Experiment gives RuO2 (Pa-3) a bulk modulus of 399 GPa (cubic Pa-3). DFT-r2SCAN predicts that cubic ruthenium dioxide in Pa-3 has a bulk modulus of 312 GPa.

SevenNet-l3i5 (machine-learned potential) gives monoclinic ZnSnAl₄O₈ in C2/m a volume of 10.9 Å³/atom.

DFT-PBEsol predicts that tetragonal Na₂Ba₂H₃F₃ in P-4m2 (at 3 GPa) has a hole mass (harmonic mean over directions) of 1.647 m_e.

DFT-PBE predicts that trigonal GeSSe in P-3m1 has a density of states within about 0.2 eV of the Fermi level of 0.198 states/eV per atom.

r2SCAN+D4 predicts that trigonal Zn₂NI in P3m1 has a formation energy of -0.12 eV/atom.

PBE+D3(BJ) gives hexagonal WMoS₄ in P-6m2 (+2.4% uniaxial strain along [0001]) a volume of 17.7 Å³/atom.

As measured, unstrained AlLaO3 (R-3c) has a band gap of 5.6 eV (single crystal, optical measurement). DFT-PBEsol gives rhombohedral perovskite AlLaO₃ (on the lattice of AlInO3) a calculated smallest direct gap of 3.315 eV.

DFT-r2SCAN gives a sheet of GeBi2SeTe3 (remark: doubtful: it includes the strain energy of another functional's geometry) a formation energy of -0.22 eV/atom.

r2SCAN+D3(BJ) predicts that orthorhombic Al₄PAs₃ in Pmm2 (+2.25% biaxial strain in the (001) plane, other dimensions held) (remark: doubtful) has a mean electron effective mass of 0.34 m_e.

PET-OMat-S (machine-learned potential) gives tetragonal TaNbC₂ in P4/mmm (at 2.5 GPa) a volume of 11.2 Å³/atom.

DFT-PBEsol gives cubic MgIr₂O₄ in Fd-3m (+2% biaxial strain in the (001) plane) (remark: doubtful) a hole mass (harmonic mean over directions) of 4.180 m_e.

DFT-r2SCAN predicts that rhombohedral Mn₂NH in R-3m (on the lattice of Mn2NF) has a density of states within about 0.2 eV of the Fermi level of 0.613 states/eV per atom, a mean Fermi velocity of 2.395 10⁵ m/s, a spin polarisation near the Fermi level of -6.84 % and a largest spin moment on one atom of 3.967 μB.

DFT-PBEsol predicts that tetragonal Ga₂S₂Te in I4₁md has a lowest optical phonon at the zone centre (negative if imaginary) of 45.88 cm⁻¹.

DFT (LDA) predicts that cubic Li₂AgSn in Fm-3m has an elastic constant C44 of 57.98 GPa and a Poisson's ratio (Hill average) of 0.297.

Experimentally, MgGeO3 (C2/c) has a volume of 10.88 Å³/atom (293 K, diffraction). DFT-PBE predicts that MgGeO3 in Cm has a volume of 11.2 Å³/atom.

GFN1-xTB (tight binding) predicts that trigonal SnSi₂Ge₃ in P3m1 (-1% uniaxial strain along [0001]) has an energy relative to the unstrained cell of 0.835 meV/atom and a uniaxial stress, positive in tension of -1.079 GPa.

r2SCAN+D3(BJ) predicts that triclinic Ta₂W₂Se₇Te in P1 (+2.4% uniaxial strain along [001]) has a longest distance from Se to its first shell of neighbours of 2.613 Å and a mean transverse strain of -0.367 %.

PET-MAD-S 1.6 (machine-learned potential) predicts that orthorhombic Au₂PbSb₂ in Cmcm has a formation energy of 0.20 eV/atom.

LAK gives hexagonal zirconium diphosphide in P6/mmm (remark: doubtful: it includes the strain energy of another functional's geometry) a formation energy of -0.23 eV/atom.

DFT-PBEsol gives tetragonal indium monotelluride in I4/mcm (remark: doubtful) a lowest optical phonon at the zone centre (negative if imaginary) of -37.17 cm⁻¹.

r2SCAN+rVV10 predicts that monoclinic Pt₂SSe₃ in C2/m (remark: doubtful: it includes the strain energy of another functional's geometry) has an energy relative to the Pm order of -1.410 meV/atom.

In experiments on GaP (F-43m), the volume is 20.24 Å³/atom (diffraction). PET-OMat-S (machine-learned potential) predicts that wurtzite gallium phosphide in P6₃mc has a volume of 20.9 Å³/atom.

DFT (LDA) gives tetragonal HZO in P-4m2 (+1.5% biaxial strain in the (001) plane) (remark: without LO-TO splitting) a highest zone-center phonon frequency of 663 cm-1.

DFT-PBEsol predicts that cubic rubidium aluminate in Fd-3m (on the lattice of KAlO2) has a mean distance to the nearest neighbour of 2.131 Å and a mean distance from the Rb site to its 20 nearest neighbours of 3.380 Å.

DFT-r2SCAN predicts that SiGe7 in Amm2 (+2% uniaxial strain along [010], other dimensions held) has a calculated smallest direct gap of 0.411 eV.

HSE06@PBE predicts that rhombohedral Ge₃Sn₃N₈ in R-3m has a calculated band gap of 1.60 eV.

PET-OMAD-S (machine-learned potential) gives tetragonal MgPd₆Au in P4/mmm a formation energy of -0.26 eV/atom.

DFT-PBE gives an isolated sheet of NbWS₂Se₂ a density of states within about 0.2 eV of the Fermi level of 0.612 states/eV per atom.

Experimentally, WS2 (P63/mmc) has a highest zone-centre phonon of 438 cm⁻¹ (at 300 K, by infrared reflectance, on a pressed pellet). r2SCAN+rVV10 predicts that hexagonal tungsten disulfide in P6₃/mmc (on the lattice of WSe2) (remark: without LO-TO splitting) has a highest zone-center phonon frequency of 415 cm-1.

DFT-PBE gives Ti6CN5 in P2/m a density of states within about 0.4 eV of the Fermi level of 0.381 states/eV per atom.

Experimentally, Sb (A7, R-3m) has a shear modulus of 20.7 GPa. Experimentally, Sb (rhombohedral, R-3m) has a Young's modulus of 78 GPa. DFT-PBE gives simple cubic antimony a mean Fermi velocity of 15.82 10⁵ m/s, a shear modulus (Hill average) of 22.78 GPa, a Young's modulus (Hill average) of 60.21 GPa, an elastic constant C11 of 140.1 GPa, an elastic constant C12 of 14.42 GPa and an elastic constant C44 of 9.67 GPa.

DFT-PBEsol predicts that an isolated sheet of AgBiCl₄ (+2% uniaxial strain along a shortest lattice vector) has a mean electron effective mass of 0.52 m_e.